We ran WC on TiSrLiH6 (F-43m, no. 216) and found that its net magnetic moment is 0.11 μB per atom.
When TiTa3Co8 (P-4m2) is calculated with MACE-MPA-0 (machine-learned potential), the bulk modulus is 224 GPa.
When TiPbBa2O6 (Fm-3m, no. 225) is calculated with DFT (PBE), the density is 7.153 g/cm³, the mean distance to the nearest neighbour is 2.197 Å, the lattice constant a is 8.344 Å and the mean distance from the Pb site to its 6 nearest neighbours is 2.190 Å.
When BaPbAsBr (Pmm2) is calculated with TPSS, the theoretical band gap is 0.33 eV.
We ran DFT (r2SCAN) on B5Sb3As2 (Imm2, no. 44) and found that its theoretical band gap is 0.79 eV.
When Pb2AsTaO6 (Amm2, no. 38) is calculated with DFT (PBEsol), the formation energy is -1.77 eV per atom.
When Sn2CuAu (R3, no. 146) (biaxial ε_∥ = +1%, (0001) plane) is calculated with PET-OMAD-S (machine-learned potential), the volume is 20.7 Å³ per atom.
When CuPt-ordered GaInAs2 (R3m, no. 160) is calculated with PET-MAD-S 1.6 (machine-learned potential), the energy relative to the Cm structure is 2.12 meV/atom.
When Ni3PtFe8 (P-3m1, no. 164) (-1.5% strain applied along the [0001] axis) is calculated with DFT (PBEsol), the density of states within about 0.4 eV of the Fermi level is 1.157 states/eV per atom, the spin polarisation near the Fermi level is -47.89 %, the largest spin moment on one atom is 2.625 μB, the energy relative to the unstrained cell is 2.704 meV/atom and the uniaxial stress, positive in tension is -4.533 GPa.
When Al4N3F3 (C2, no. 5) (biaxial ε_∥ = +1%, (001) plane) is calculated with DFT (r2SCAN), the hole mass (harmonic mean over directions) is 2.210 m_e, the energy relative to the unstrained cell is 1.872 meV/atom and the mean in-plane stress, positive in tension is 3.396 GPa.
When orthorhombic TiNiSi (Pnma) is calculated with DFT (PBE), the largest spin moment on one atom is 0.000 μB.
When Se3Cl2 (P21/c) (-1.2% uniaxial strain along [100]) is calculated with SCAN, the theoretical band gap is 1.83 eV.
We ran WC on Co4Ru2MoW (Amm2, no. 38) and found that its theoretical band gap is 0.00 eV.
We ran DFT (PBEsol) on Ni3PtGeSi3 (Pm, no. 6) (at 9 GPa) and found that its lattice constant a is 5.177 Å, its lattice constant b is 3.398 Å, its lattice constant c is 5.630 Å, its density is 8.853 g/cm³, its mean distance to the nearest neighbour is 2.291 Å and its shortest distance from Pt to its first shell of neighbours is 2.345 Å.
When Pb2SnTiO6 (P4mm) (-1% uniaxial strain along [100]) is calculated with DFT (PBEsol), the theoretical smallest direct gap is 2.204 eV.
When monoclinic KO3Cl (strained +2.25% in shear between [100] and [010]) is calculated with r2SCAN+D4 (remark: without LO-TO splitting), the highest zone-center phonon frequency is 992 cm⁻¹. In the lab, unstrained KO3Cl (P21/m) shows a highest zone-centre phonon of 982 cm⁻¹ (Raman).